Calculations on Zr2HfN3 [P-3m1, trigonal] (biaxially strained by -1% in the (0001) plane) with PBEsol yield a lattice constant a of 3.169 Å, a lattice constant c of 7.944 Å, a density of 9.686 g/cm³, a mean distance to the nearest neighbour of 2.243 Å, a shortest distance from N to its first shell of neighbours of 2.228 Å and a longest distance from N to its first shell of neighbours of 2.290 Å.

Calculations on a sheet of GeBi2Te4 (+2% uniaxial strain along a shortest lattice vector) with PET-OMAD-S (machine-learned potential) yield an energy relative to the unstrained cell of 1.422 meV/atom and a uniaxial stress, positive in tension of 1.004 N/m.

When NbN (Fm-3m) is measured, the bulk modulus is 348 GPa. With LDA, we obtain for niobium nitride (NbN) [Fm-3m, cubic] a bulk modulus of 344 GPa.

Calculations on VTiSi2 [Pmmm] with PBE yield a volume of 13.8 Å³ per atom.

Calculations on Hf2Ta3V2C7 [R3m] with PBE yield a density of states within about 0.4 eV of the Fermi level of 0.343 states/eV per atom.

Experimentally, LiNbO3 (R3c) at ambient pressure has an optical gap of 3.81 eV (powder, direct allowed Tauc fit, UV-Visible Tauc plot). Calculations on paraelectric LiNbO3 [R-3c] (at 3 GPa) with LAK yield a computed band gap of 3.14 eV.

With PBEsol, we obtain for LiKTe [P4/nmm, tetragonal] a lowest optical phonon at the zone centre (negative if imaginary) of 67.91 cm⁻¹.

With PBE, we obtain for PbHgSSe [Pmm2, orthorhombic] (remark: doubtful) a mean electron effective mass of 0.25 electron masses.

Calculations on CoIr2 [P-3m1] (+2% biaxial strain in the (0001) plane) with PBE yield a computed band gap of 0.00 eV.

Calculations on AgNi4Pt2Fe5 [Pmm2, orthorhombic] with vdW-DF2 yield a net magnetic moment of 1.39 μB per atom.

Calculations on silver antimony sulfide (AgSbS2) [R3m, rhombohedral] with MACE-MPA-0 (machine-learned potential) yield a lowest optical phonon at the zone centre (negative if imaginary) of 36.99 cm⁻¹.

Calculations on YScLi2S4 [C2/m, monoclinic] (lattice fixed to that of Li2ScBiS4) with r²SCAN yield a computed band gap of 2.13 eV.

With PW91, we obtain for NbTaLi2O6 [C2, monoclinic] (remark: doubtful) a hole mass (harmonic mean over directions) of 1.456 m_e.

With PET-OMAD-S (machine-learned potential), we obtain for MoZrC2 [P4/mmm, tetragonal] a volume of 11.3 Å³ per atom.

With PW91, we obtain for PbTaCSn [P3m1, trigonal] a density of states within about 0.2 eV of the Fermi level of 0.608 states/eV per atom and a mean Fermi velocity of 4.531 10⁵ m/s.

Calculations on MnCd3ScO6 [R-3c, rhombohedral] with PBE+U yield a volume of 12.5 Å³ per atom.